DFT results

## monoclinic dichromium pentafluoride [C2/c, monoclinic]
r2SCAN+rVV10 results
G: 34 GPa
E: 85 GPa

## monoclinic RbBa2IrO6 (rubidium barium iridium oxide) [P21/c, monoclinic]
Meep, on r2SCAN results
wire-grid extinction ratio (ER) at λ = 248 nm: 0.5 dB
TM transmittance of the wire-grid polarizer at 248 nm: 98 %

## monoclinic CaVO2 (calcium vanadium oxide) [C2/m, monoclinic], temperature: 300
hybrid DFT (HSE06) results
fractional four-phonon scattering rate Γ_4/Γ_tot of heat-carrying phonons at 300 K from the HSE06 Boltzmann transport equation (BTE): 7.5 %
phonon mean free path at which the normalized cumulative κ_L reaches 0.5 (BTE with HSE06, T = 300 K): 63.8 nm

## zinc-blende cadmium(II) sulfide
PBEsol, with the gap widened to HSE06's results
ε_∞ (scissor-corrected to the HSE06 gap): 5.3
static dielectric constant ε_0 with a scissor correction to the HSE06 gap: 9.2

## tetragonal Y3Si6N11 [P4bm, tetragonal], wavelength: 193, thickness: 2000, diameter: 50, bias: 3, gap: HSE06, bands: semilocal, electron mobility: 20
HSE06, with r2SCAN's spin-orbit correction results
remark: with an input set by hand
theoretical bandgap of the photodiode absorber: 4.31 eV

## monoclinic Sr7Au5 intermetallic [C2/m, monoclinic]
r2SCAN+rVV10 results
minimum plasma energy ħω_p over all directions: 2.28 eV
free-carrier plasma frequency along the direction where it is highest: 2.56 eV
plasma frequency along the a axis: 2.47 eV
unscreened plasma frequency along b: 2.28 eV
ω_p,c: 2.55 eV
square root of the Fermi-surface average of v_F²: 3.97 10⁵ m/s

## delafossite copper(I) gallium oxide
Boltzmann equation in r2SCAN+U results
proportion of κ_lat due to intermode phonon tunnelling at 300 K (Boltzmann transport, r²SCAN+U): 0.53 %
lattice thermal conductivity anisotropy κ_max/κ_min at 300 K (r2SCAN+U, BTE): 1.72
minimum over directions of the lattice thermal conductivity κ_l at 300 K from Boltzmann transport using r2SCAN with a Hubbard U correction: 23.49 W/(m K)
average phonon linewidth-to-frequency ratio at 300 K from the Boltzmann transport equation with r2SCAN+U: 1.89 %
r2SCAN+U direction-averaged lattice thermal conductivity κ_L at 300 K: 29.11 W/(m K)

## CrPTe3 [C2/m]
r2SCAN+rVV10 results
G: 15 GPa
E: 39 GPa

## monoclinic SrCu(SeO3)2 [C2/c, monoclinic]
r2SCAN+U results
remark: without scattering by spins
κ_L along a at 300 K (BTE, r2SCAN+U): 2.13 W/(m K)
lattice contribution to the thermal conductivity along b at 300 K (Peierls–Boltzmann equation, r2SCAN with a Hubbard U correction): 3.57 W/(m K)
c-axis lattice thermal conductivity at 300 K from the Boltzmann transport equation with r2SCAN+U: 2.65 W/(m K)
lattice thermal conductivity along the most conductive direction at 300 K (BTE, r2SCAN+U): 3.57 W/(m K)
average lattice thermal conductivity of the isotopically pure crystal at 300 K (BTE, r2SCAN+U): 2.79 W/(m K)

## tetragonal CaGa2Te4 (calcium gallium telluride) [I422, tetragonal], temperature: 300
Boltzmann equation in r2SCAN results
Tr(κ_L)/3 at 300 K from DFT (r2SCAN) and the Boltzmann transport equation: 1.07 W/(m K)
r2SCAN phonon thermal conductivity κ_ph in the direction of poorest heat conduction at 300 K: 0.626 W/(m K)
anisotropy factor κ_lat(max)/κ_lat(min) at T = 300 K from the BTE with the r2SCAN meta-GGA: 3.11
average phonon linewidth-to-frequency ratio at 300 K from the Boltzmann transport equation with r2SCAN: 4.10 %
Wigner coherence term as a fraction of the total lattice thermal conductivity at 300 K (r2SCAN, Boltzmann transport): 10.19 %

## tetragonal Y5Sb4S [I4/m, tetragonal]
r2SCAN+rVV10 results
volume per atom: 27.9 Å³ per atom

## orthorhombic ZrGeTe3 [Pnma, orthorhombic]
hybrid DFT (HSE06) results
theoretical electronic band gap: 0.45 eV

## InZr2Te4 [P2/m]
DFT (r2SCAN) results
net magnetic moment μ: 0.00 μB/atom

## orthorhombic MnVO4 (manganese vanadium oxide) [Pnma, orthorhombic], temperature: 300
Boltzmann equation in r2SCAN+U results
remark: without scattering by spins
orientation-averaged phonon thermal conductivity at T = 300 K from r²SCAN+U Boltzmann transport calculations: 4.85 W/(m K)
smallest principal value of the r2SCAN+U lattice thermal conductivity tensor at 300 K: 4.46 W/(m K)
lattice thermal conductivity anisotropy κ_max/κ_min at 300 K (r2SCAN+U, BTE): 1.14

## tetragonal CuCd2GaTe4 (copper cadmium gallium telluride) [I-4, tetragonal], temperature: 300
Boltzmann equation in r2SCAN+rVV10 results
Tr(κ_L)/3 at 300 K from DFT (r2SCAN) and the Boltzmann transport equation: 4.60 W/(m K)
lattice thermal conductivity along the least conductive direction at 300 K (BTE, r2SCAN): 4.23 W/(m K)
anisotropy factor κ_lat(max)/κ_lat(min) at T = 300 K from the BTE with the r2SCAN meta-GGA: 1.13
average frequency-normalised phonon broadening at 300 K from r2SCAN including dispersion interactions: 1.8 %

## orthorhombic Co2Mn3O8 (cobalt manganese oxide) [Pmn21, orthorhombic]
DFT (r2SCAN) results
volume per atom: 9.9 Å³ per atom
experiment: volume 10.16 Å³/atom (diffraction)